{"compound": "alpha-copper indium selenide", "method": "PET-OMat-S (machine-learned potential)", "atomic volume [A^3/atom]": 25.4, "expt.": "volume = 24.30 Å³/atom (293 K, diffraction)"}
{"compound": "PdCuSn2", "space_group": "P-3m1", "method": "PBE", "atomic volume [A^3/atom]": 20.3}
{"compound": "rhombohedral SbScAl2O6", "space_group": "R3", "method": "SevenNet-0 (machine-learned potential)", "atomic volume [A^3/atom]": 10.6}
{"compound": "rhombohedral SiSn", "space_group": "R3m", "method": "PBEsol", "atomic volume [A^3/atom]": 26.9}
{"compound": "CdZnTe2", "space_group": "P3m1", "method": "PET-OMAD-S (machine-learned potential)", "atomic volume [A^3/atom]": 31.1}
{"compound": "cubic Ni4TiSiO8", "space_group": "F-43m", "method": "rigid-ion Morse (force field)", "atomic volume [A^3/atom]": 10.1}
{"compound": "trigonal Mg3SeTe2", "space_group": "P3m1", "method": "PET-OMAD-S+D3(BJ) (machine-learned potential)", "atomic volume [A^3/atom]": 29.6}
{"compound": "orthorhombic BaPbPI", "space_group": "Pmm2", "method": "vdW-DF-cx", "atomic volume [A^3/atom]": 46.5}
{"compound": "HfTi5N6", "space_group": "P-1", "system": "-1.2% biaxial strain in the (100) plane", "method": "GFN1-xTB (tight binding)", "atomic volume [A^3/atom]": 9.2}
{"compound": "rhombohedral AuMnC2O6", "space_group": "R-3", "system": "P = 20 GPa", "method": "MACE-MPA-0 (machine-learned potential)", "atomic volume [A^3/atom]": 9.8}
{"compound": "hexagonal InP (indium monophosphide)", "space_group": "P6_3/mmc", "method": "PBE", "atomic volume [A^3/atom]": 21.6, "expt.": "InP (F-43m): volume = 25.03 Å³/atom (diffraction)"}
{"compound": "monoclinic ZnCdIn4Se8", "space_group": "C2", "method": "PET-MAD-S 1.6 (machine-learned potential)", "atomic volume [A^3/atom]": 28.4}
{"compound": "alpha-PbO2-type SnO2", "space_group": "Pbcn", "method": "PBE", "atomic volume [A^3/atom]": 12.3, "expt.": "SnO2 (P42/mnm): volume = 11.91 Å³/atom (diffraction)"}
{"compound": "tetragonal Sr3AlNbO7", "space_group": "I4mm", "system": "-0.5% isotropic strain within the (001) plane", "method": "MACE-MPA-0 (machine-learned potential)", "atomic volume [A^3/atom]": 13.8}
{"compound": "orthorhombic PtPdSi2", "space_group": "Pmn2_1", "method": "LDA", "atomic volume [A^3/atom]": 14.6}
{"compound": "B2 CoFe", "method": "AM05", "atomic volume [A^3/atom]": 10.9, "expt.": "volume = 11.66 Å³/atom (diffraction)"}
{"compound": "hexagonal Pb3BPO3", "space_group": "P6_3/mmc", "method": "r²SCAN+rVV10", "atomic volume [A^3/atom]": 18.0}
{"compound": "rhombohedral In2SbBi", "space_group": "R3m", "system": "+0.8% isotropic strain within the (0001) plane", "method": "PBE+D3(BJ)", "atomic volume [A^3/atom]": 37.4}
{"compound": "MoVS2Se2", "space_group": "P3m1", "method": "PBE+D3(BJ)", "atomic volume [A^3/atom]": 18.1}
{"compound": "hexagonal TaRu3", "space_group": "P6_3/mmc", "method": "PBE", "atomic volume [A^3/atom]": 14.8}
{"compound": "geikielite (MgTiO3)", "space_group": "R-3", "method": "PET-MAD-S 1.6 (machine-learned potential)", "atomic volume [A^3/atom]": 10.2, "expt.": "volume = 10.25 Å³/atom (diffraction)"}
{"compound": "HgZnSTe", "space_group": "P3m1", "system": "+1.5% biaxial strain in the (0001) plane", "method": "r²SCAN", "atomic volume [A^3/atom]": 27.8}
{"compound": "orthorhombic SnSi3C4", "space_group": "Amm2", "system": "uniaxial [001] strain of +4.5%", "method": "r²SCAN", "atomic volume [A^3/atom]": 12.0}
{"compound": "hexagonal Ti3AlSi2", "space_group": "P6_3/mmc", "method": "optB88-vdW", "atomic volume [A^3/atom]": 17.5}